DFT results

When Ta5W3 [Im-3m] is calculated with r2SCAN, the volume is 17.1 Å³/atom.
We ran PET-MAD-S 1.6 (machine-learned potential) on GeSe$_{2}$ (germanium diselenide) [I$\bar{4}$2d, no. 122] (under 6 GPa) and found that its volume is 22.9 Å³/atom.
We ran PBEsol on ZnFe$_{2}$RuC [P4/mmm, no. 123] (uniaxially strained by +1.2% along [001]) and found that its volume is 11.3 Å³/atom.
When Mg$_{2}$STe [Fdd2, no. 43] is calculated with r2SCAN, the volume is 27.6 Å³/atom.
We ran r2SCAN on CaBaSbBr [R$\bar{3}$m, no. 166] and found that its volume is 38.8 Å³/atom.
When In$_{2}$Ba [P6/mmm, no. 191] is calculated with PET-OMAD-S (machine-learned potential), the volume is 33.1 Å³/atom.
When C$_{5}$FeSe$_{5}$ [C2/c, no. 15] (-1% (100) biaxial strain) is calculated with r2SCAN+rVV10, the volume is 24.4 Å³/atom.
We ran vdW-DF-cx on FePt (iron platinum) [Pm$\bar{3}$m, no. 221] (remark: not the ground state) and found that its volume is 13.8 Å³/atom. Measurements on FePt (P4/mmm) find a volume of 13.70 Å³/atom (diffraction).
We ran HSE06 on Be$_{2}$Cd$_{3}$Se$_{4}$Te [R3m, no. 160] and found that its volume is 25.2 Å³/atom.
When Ti$_{2}$ZrSe$_{6}$ [P$\bar{3}$1m, no. 162] is calculated with rev-vdW-DF2, the volume is 22.7 Å³/atom.
We ran SOGGA on PtPd$_{3}$Mo$_{4}$ [Fmm2, no. 42] and found that its volume is 14.6 Å³/atom.
When alpha-Ta2C [P-3m1] is calculated with SevenNet-l3i5 (machine-learned potential), the volume is 14.0 Å³/atom. Experimentally, it has a volume of 13.77 Å³/atom (293 K, diffraction).